DFT results

## Cs2Re2Se5 (cesium rhenium selenide) (R-3c, No. 167)
HSE06 results
calculated minimum vertical gap between the valence and conduction bands: 1.71 eV

## TaIrSi (tantalum iridium silicide) (F-43m, No. 216)
HSE06 results
calculated minimum vertical gap between the valence and conduction bands: 2.24 eV

## dicesium oxide (Cs2O) (Pnma, No. 62)
HSE06 results
calculated minimum vertical gap between the valence and conduction bands: 2.60 eV
experiment: Cs2O (R-3m): smallest direct gap 2.2 eV (powder, 4.2 K, optical absorption)

## magnesium fluosilicate (MgSiF6) (P312, No. 149)
r2SCAN0 results
calculated minimum vertical gap between the valence and conduction bands: 12.19 eV
mass per unit volume: 3.44 g/cm3
energy relative to the most stable decomposition products: 36 meV/atom